iron (space group Fm-3m), (0 0 1) surface, film 3.4 angstroms in thickness
functional: DFT (r2SCAN)
electron work function: 4.98 eV
experiment: Fe (bcc, Im-3m): work function = 4.68 eV (single crystal, (001) face)

NaLi7O4 (space group P-43m), substitutional cadmium impurity at the sodium site, 1 of 4 replaced
functional: HSE06@PBE
calculated largest gap near EF: 3.807 eV
calculated E_LUMO − E_HOMO: 0.867 eV
total spin magnetic moment of the cell: 0.987 Bohr magnetons
max. atomic spin moment ms: 0.125 Bohr magnetons

WMoN2 (space group P63/mmc)
functional: DFT (LDA)
average volume per atom: 9.7 Å3/atom

TiCuAl4 (space group I-4m2), neutral copper vacancy, 24 atoms per supercell, pure elements as reference
functional: DFT (PBE)
formation energy: 1.03 eV

cubic BAs (space group F-43m), Sb substituting for As, 1 in 16
functional: HSE06@PBE
calculated largest gap near EF: 1.766 eV
calculated E_LUMO − E_HOMO: 1.766 eV
experiment: undoped BAs (zincblende, F-43m): band gap = 1.83 eV (single crystal, UV-Vis transmission)

WMoS2Te2 (space group P-6m2), neutral sulfur vacancy, 24 atoms per supercell, pure elements as reference
functional: DFT (LDA)
remark: doubtful: it includes the strain energy of another functional's geometry
formation energy: 3.74 eV

FeCo4 (space group I4/mmm)
functional: revPBE
remark: doubtful: it includes the strain energy of another functional's geometry
E_f: 0.05 eV per atom

Ti2GaAl (space group Pmmm)
functional: PET-OMAD-S (machine-learned potential)
remark: without LO-TO splitting
ω_max(Γ): 317 cm-1

monoclinic AlNbO4 (space group C2/m), (100) surface, 11.6 Å film
functional: DFT (PBEsol)
ionization potential (IP): 7.73 eV

TaNb3Ru4 (space group Cmmm)
functional: PET-MAD-S 1.6 (machine-learned potential)
average volume per atom: 15.8 Å3/atom

Co2NiAl3 (space group P-3m1)
functional: PET-OMat-S (machine-learned potential)
E_mix (ref. NiAl and CoAl, both Pm-3m): 23.05 meV/atom

octalithium stannate (space group R-3)
functional: r2SCANh
calculated largest gap near EF: 5.665 eV
calculated E_LUMO − E_HOMO: 5.665 eV

HfZrSe3S3 (space group Pm), substitutional oxygen impurity at the sulfur site (site 3 of 3), 1 of 12 replaced
functional: PBE+D3(BJ)
a: 5.262 Å
cell length b: 3.620 Å
lattice constant c: 9.067 Å
average bond length at the dopant site (4 nearest neighbors): 2.464 Å
per-atom volume change ΔV/V0: -0.370 %

MnTiSb2 (space group P-3m1), (11-20) surface, 8.0 Å film
functional: DFT (PBE)
electron work function: 4.42 eV

CoPdNi (space group P3m1), (11-20) surface, 6.5 Å film
functional: DFT (PBEsol)
calculated band gap Eg: 0.00 eV

PbCdSeTe (space group R3m), (11-20) surface, film 8.5 angstroms in thickness
functional: r2SCAN+rVV10
CBM depth below vacuum: 3.84 eV